First-principles data

formula; space group; system; method; remark; result; expt.
Co2Si; Pnma, orthorhombic; -; LAK; -; "a-axis lattice constant 4.895 angstrom; lattice parameter b 3.784 angstrom; unit cell dimension c 7.170 angstrom"; a = 4.906, b = 3.729, c = 7.09 Å (powder, Guinier X-ray diffraction, on the paper's own axes)
BaV2O8Se; Pnma, orthorhombic; -; rev-vdW-DF2; -; "a-axis lattice constant 13.918 angstrom; lattice parameter b 5.399 angstrom; unit cell dimension c 8.996 angstrom"; a = 13.929, b = 5.379, c = 8.985 Å (296 K, diffraction, on the paper's own axes)
Bi3O4Cl; C2/c, monoclinic; r2SCAN-optimized structure; QSGW; -; calculated smallest direct gap 5.10 eV; -
YbB6; Pm-3m, cubic; -; r2SCAN+D4; -; "P-wave velocity 7.04 km s⁻¹; transverse sound velocity 3.98 km s⁻¹; Debye temperature 563 K"; Debye temperature = 265 K
SnAg8Se6; Pmn21, orthorhombic; -; HSE06, corrected for spin-orbit coupling; it relaxed far from the starting structure; calculated smallest direct gap 0.70 eV; band gap = 0.8 eV (powder, optical absorption)
delta-MoN; P63mc, hexagonal; -; MS2; -; average volume per atom 9.9 A^3/atom; volume = 10.01 Å³/atom (diffraction)
β-FeSO4; -; -; DFT (r2SCAN); -; calculated smallest direct gap 1.14 eV; -
2H-MoSe2; -; -; BLYP; it relaxed far from the starting structure; average volume per atom 40.1 A^3/atom; -